DFT (r2SCAN) predicts that CrPdPt2 (P4/mmm) (remark: metallic, and in good metals electrons carry most of the heat) has a κ$_{e}$ at room temperature (Wiedemann–Franz, PBEsol) of 43 W/(m K), a K/μ of 2.64, a longitudinal sound velocity v$_{L}$ of 4.53 km/s, a S-wave velocity V$_{S}$ of 2.27 km/s, a mean sound velocity v$_{m}$ of 2.55 km/s, a θ$_{Debye}$ of 309 K and an amorphous limit of the lattice thermal conductivity of 0.84 W/(m K).

DFT (r2SCAN) predicts that tetragonal SrMg$_{2}$Sn$_{2}$ (I4/mmm) (remark: metallic, and in good metals electrons carry most of the heat) has a κ$_{el}$ at room temperature from the Wiedemann–Franz relation of 15 W/(m K), a K/μ of 1.80, a longitudinal sound velocity v$_{L}$ of 4.10 km/s, a S-wave velocity V$_{S}$ of 2.31 km/s, a mean sound velocity v$_{m}$ of 2.57 km/s, a θ$_{Debye}$ of 252 K and an amorphous limit of the lattice thermal conductivity of 0.52 W/(m K).

DFT (r2SCAN) gives orthorhombic TaPd$_{2}$ (Immm) (remark: metallic, and in good metals electrons carry most of the heat) a κ$_{el}$ at room temperature from the Wiedemann–Franz relation of 47 W/(m K), a K/μ of 2.88, a longitudinal sound velocity v$_{L}$ of 4.84 km/s, a S-wave velocity V$_{S}$ of 2.36 km/s, a mean sound velocity v$_{m}$ of 2.65 km/s, a θ$_{Debye}$ of 316 K and an amorphous limit of the lattice thermal conductivity of 0.85 W/(m K).

DFT (r2SCAN) gives tetragonal ZrTiGe (P4/nmm) (remark: metallic, and in good metals electrons carry most of the heat) a κ$_{el}$ at room temperature from the Wiedemann–Franz relation of 20 W/(m K), a K/μ of 1.71, a longitudinal sound velocity v$_{L}$ of 6.08 km/s, a S-wave velocity V$_{S}$ of 3.49 km/s, a mean sound velocity v$_{m}$ of 3.88 km/s, a θ$_{Debye}$ of 439 K and an amorphous limit of the lattice thermal conductivity of 1.0 W/(m K).

DFT (r2SCAN) gives hexagonal Mg$_{6}$RhIn$_{2}$ (P$\bar{6}$2m) (remark: metallic, and in good metals electrons carry most of the heat) a κ$_{e}$ at room temperature (Wiedemann–Franz, PBEsol) of 57 W/(m K), a K/μ of 1.73, a longitudinal sound velocity v$_{L}$ of 4.68 km/s, a S-wave velocity V$_{S}$ of 2.67 km/s, a mean sound velocity v$_{m}$ of 2.97 km/s, a θ$_{Debye}$ of 322 K and an amorphous limit of the lattice thermal conductivity of 0.74 W/(m K).

DFT (r2SCAN) predicts that B2 YZn (Pm$\bar{3}$m) (remark: metallic, and in good metals electrons carry most of the heat) has a κ$_{el}$ at room temperature from the Wiedemann–Franz relation of 19 W/(m K), a K/μ of 1.74, a longitudinal sound velocity v$_{L}$ of 4.53 km/s, a S-wave velocity V$_{S}$ of 2.58 km/s, a mean sound velocity v$_{m}$ of 2.87 km/s, a θ$_{Debye}$ of 302 K and an amorphous limit of the lattice thermal conductivity of 0.67 W/(m K). In experiments on it, the Debye temperature is 306.8 K (single crystal, from elastic constants, single-crystal elastic constants).

DFT (r2SCAN) predicts that hexagonal Ti$_{2}$NbB$_{6}$ (P6/mmm) (remark: metallic, and in good metals electrons carry most of the heat) has a κ$_{el}$ at room temperature from the Wiedemann–Franz relation of 130 W/(m K), a K/μ of 1.08, a longitudinal sound velocity v$_{L}$ of 10.7 km/s, a S-wave velocity V$_{S}$ of 6.89 km/s, a mean sound velocity v$_{m}$ of 7.57 km/s, a θ$_{Debye}$ of 1093 K and an amorphous limit of the lattice thermal conductivity of 3.2 W/(m K).

DFT (r2SCAN) predicts that tetragonal HfNb$_{2}$N (P4/nmm) (remark: metallic, and in good metals electrons carry most of the heat) has a κ$_{el}$ at room temperature from the Wiedemann–Franz relation of 19 W/(m K), a K/μ of 3.34, a longitudinal sound velocity v$_{L}$ of 5.25 km/s, a S-wave velocity V$_{S}$ of 2.43 km/s, a mean sound velocity v$_{m}$ of 2.74 km/s, a θ$_{Debye}$ of 330 K and an amorphous limit of the lattice thermal conductivity of 0.92 W/(m K).